* Au5YLa4(110) surface (#123), 7.8 Å thick film: hybrid DFT (HSE06) density of states within about 0.2 eV of the Fermi energy 0.663 states/eV per atom
* NbCs2Br2I4 (#12): PBEsol+DMFT largest persistent d-electron local moment in the paramagnet 0.983 μ_B, max. instantaneous d moment 1.727 μ_B
* CaH4O2Cl2 (#12): WC atomic volume 16.5 Å^3/atom [experiment: CaH4O2Cl2 (Pbcn): volume = 14.76 Å³/atom (diffraction)]
* Mo3K2As3 (#187), phosphorus replacing arsenic (PAs) (site 1 of 2), 1-in-12 replacement: DFT (LDA) density of states within about 0.4 eV of the Fermi energy 0.524 states/eV per atom